Computed values

rev-vdW-DF2 predicts that CdI2-type hafnium diselenide has a calculated smallest direct gap of 1.386 eV. As measured, it has a smallest direct gap of 2.02 eV (1T, reflectivity).
GLLB-SC gives GeBi4Te7 in P-3m1 a calculated smallest direct gap of 0.802 eV. Measurements on it find a band gap of 0.21 eV (electrical resistivity).
r2SCAN0 predicts that Mg3P2 in P-3m1 has a calculated smallest direct gap of 3.690 eV. Measurements on Mg3P2 (Ia-3) find a band gap of 1.6 eV (approximate value).
PW91 predicts that tetragonal ordered CdSe0.4Te0.6 in #119 has a calculated smallest direct gap of 0.391 eV.
HSE06@PBE gives cubic double perovskite Sr2GaSbO6 (+2% (110) biaxial strain, out-of-plane dimension fixed) a calculated smallest direct gap of 2.273 eV.
HSE06@PBE predicts that trigonal ordered ZnSe0.5Te0.5 in #156 has a calculated smallest direct gap of 1.216 eV. As measured, ZnSe0.5Te0.5 (alloy, F-43m) has a band gap of 2.12 eV.
HSEsol predicts that rhombohedral Li2TiWO6 in #146 (at 6 GPa) has a calculated smallest direct gap of 5.005 eV.
r2SCAN predicts that cubic lead metastannate in #221 (with the lattice vectors of PbTiO3) has a calculated smallest direct gap of 3.513 eV. As measured, unstrained PbSnO3 (Fd-3m) has a band gap of 2.8 eV (powder, UV-vis diffuse reflectance).